DFT results

1. PdZrSi (space group P-62m, hexagonal): MACE-MPA-0 (machine-learned potential) elastic constant C44 118.9 GPa, Poisson's ratio (Hill average) 0.281, longitudinal speed of sound in a polycrystal 5.830 km/s, transverse speed of sound in a polycrystal 3.218 km/s, elastic Debye temperature 418.8 K
2. Ni5Pd (space group P-6m2, hexagonal): EAM (force field) elastic constant C44 46.37 GPa, Poisson's ratio (Hill average) 0.320, longitudinal speed of sound in a polycrystal 4.958 km/s, transverse speed of sound in a polycrystal 2.550 km/s, elastic Debye temperature 373.8 K
3. Zr2Cu3In2 (space group R-3m): SevenNet-l3i5 (machine-learned potential) elastic constant C44 10.93 GPa, Poisson's ratio (Hill average) 0.425, longitudinal speed of sound in a polycrystal 3.750 km/s, transverse speed of sound in a polycrystal 1.355 km/s, elastic Debye temperature 171.3 K
4. Ga2In3P4Sb (space group R3m, rhombohedral): PET-OMAD-S (machine-learned potential) elastic constant C44 23.47 GPa, Poisson's ratio (Hill average) 0.313, Vickers hardness (empirical estimate) 3.962 GPa, longitudinal speed of sound in a polycrystal 4.441 km/s, transverse speed of sound in a polycrystal 2.317 km/s, elastic Debye temperature 264.7 K
5. PtZn3 (space group P-6m2): MACE-MPA-0 (machine-learned potential) elastic constant C44 35.49 GPa, Poisson's ratio (Hill average) 0.331, longitudinal speed of sound in a polycrystal 3.574 km/s, transverse speed of sound in a polycrystal 1.797 km/s, elastic Debye temperature 243.6 K
6. Au2AgCaBa (space group I-4m2, tetragonal): PET-OMAD-S (machine-learned potential) elastic constant C44 19.72 GPa, Poisson's ratio (Hill average) 0.344, longitudinal speed of sound in a polycrystal 2.889 km/s, transverse speed of sound in a polycrystal 1.408 km/s, elastic Debye temperature 159.3 K
7. CuPtTi (space group P4/nmm, tetragonal): PET-MAD-S 1.6 (machine-learned potential) elastic constant C44 66.70 GPa, Poisson's ratio (Hill average) 0.368
8. B2CTe (space group I-42d, tetragonal): DFT (PBEsol) elastic constant C44 174.8 GPa, Poisson's ratio (Hill average) 0.175, longitudinal speed of sound in a polycrystal 7.871 km/s, transverse speed of sound in a polycrystal 4.940 km/s, elastic Debye temperature 720.8 K
9. Ta3Ti3C4N2 (space group P4mm, tetragonal): PET-OMAD-S (machine-learned potential) elastic constant C44 121.5 GPa, Poisson's ratio (Hill average) 0.259, longitudinal speed of sound in a polycrystal 6.958 km/s, transverse speed of sound in a polycrystal 3.967 km/s, elastic Debye temperature 603.6 K
10. NaYBi2O6 (space group R3): SevenNet-0 (machine-learned potential) elastic constant C44 35.74 GPa, Poisson's ratio (Hill average) 0.310, longitudinal speed of sound in a polycrystal 4.381 km/s, transverse speed of sound in a polycrystal 2.301 km/s, elastic Debye temperature 307.4 K
11. Al4Ba2Si3Ge (space group P-4m2, tetragonal): PET-MAD-S 1.6 (machine-learned potential) elastic constant C44 43.70 GPa, Poisson's ratio (Hill average) 0.299, longitudinal speed of sound in a polycrystal 4.948 km/s, transverse speed of sound in a polycrystal 2.650 km/s, elastic Debye temperature 315.0 K
12. Bi4Se3 (space group R-3m): DFT (PBEsol) elastic constant C44 30.01 GPa, Poisson's ratio (Hill average) 0.289, longitudinal speed of sound in a polycrystal 2.860 km/s, transverse speed of sound in a polycrystal 1.559 km/s, elastic Debye temperature 167.3 K
13. Cu4RuTi3 (space group P4/mmm, tetragonal): MACE-MPA-0 (machine-learned potential) elastic constant C44 63.71 GPa, Poisson's ratio (Hill average) 0.339, longitudinal speed of sound in a polycrystal 5.500 km/s, transverse speed of sound in a polycrystal 2.718 km/s, elastic Debye temperature 378.7 K
14. SnIn2S (space group I-42d, tetragonal): DFT (r2SCAN) elastic constant C44 24.84 GPa, Poisson's ratio (Hill average) 0.321, longitudinal speed of sound in a polycrystal 3.641 km/s, transverse speed of sound in a polycrystal 1.871 km/s, elastic Debye temperature 198.4 K
15. RuYLa2Ba (space group P4/mmm, tetragonal): MACE-MPA-0 (machine-learned potential) elastic constant C44 15.20 GPa, Poisson's ratio (Hill average) 0.322, longitudinal speed of sound in a polycrystal 3.451 km/s, transverse speed of sound in a polycrystal 1.767 km/s, elastic Debye temperature 178.2 K
16. SrRhGa3 (space group I4mm): SevenNet-l3i5 (machine-learned potential) elastic constant C44 16.27 GPa, Poisson's ratio (Hill average) 0.394, longitudinal speed of sound in a polycrystal 3.623 km/s, transverse speed of sound in a polycrystal 1.516 km/s, elastic Debye temperature 184.5 K
17. GeBi2S2Te2 (space group R3m): rVV10 elastic constant C44 23.92 GPa, Poisson's ratio (Hill average) 0.256
18. WNbGe (space group P-62m, hexagonal): PET-OMAD-S (machine-learned potential) elastic constant C44 111.0 GPa, Poisson's ratio (Hill average) 0.303, longitudinal speed of sound in a polycrystal 5.342 km/s, transverse speed of sound in a polycrystal 2.839 km/s, elastic Debye temperature 376.3 K
19. InRbS2 (space group I-4m2, tetragonal): PET-OMAD-S (machine-learned potential) elastic constant C44 16.41 GPa, Poisson's ratio (Hill average) 0.284, longitudinal speed of sound in a polycrystal 3.708 km/s, transverse speed of sound in a polycrystal 2.037 km/s, elastic Debye temperature 225.8 K
20. Ni3CoLu2 (space group R-3m, rhombohedral): PET-OMat-S (machine-learned potential) elastic constant C44 48.42 GPa, Poisson's ratio (Hill average) 0.318, longitudinal speed of sound in a polycrystal 4.234 km/s, transverse speed of sound in a polycrystal 2.187 km/s, elastic Debye temperature 298.6 K
21. copper indium selenide (space group I-42m, tetragonal): PET-MAD-S 1.6 (machine-learned potential) elastic constant C44 5.23 GPa, Poisson's ratio (Hill average) 0.316 [observed: CuInSe2 (I-42d): Poisson's ratio 0.35 (polycrystal, 295 K, from pulse-echo speeds of sound)]
22. CdAuAs (space group P3m1, trigonal): hybrid DFT (HSE06) (remark: doubtful: it relaxed to a cell whose proportions differ from the given one's by over 8%) elastic constant C44 -16.29 GPa
23. BaAgAl (space group P4/nmm): PET-OMat-S (machine-learned potential) elastic constant C44 8.77 GPa, Poisson's ratio (Hill average) 0.344, longitudinal speed of sound in a polycrystal 2.837 km/s, transverse speed of sound in a polycrystal 1.385 km/s, elastic Debye temperature 149.1 K
24. AlYLaZn (space group F-43m, cubic): hybrid DFT (HSE06) elastic constant C44 54.89 GPa, Poisson's ratio (Hill average) 0.220, longitudinal speed of sound in a polycrystal 4.557 km/s, transverse speed of sound in a polycrystal 2.732 km/s, elastic Debye temperature 305.7 K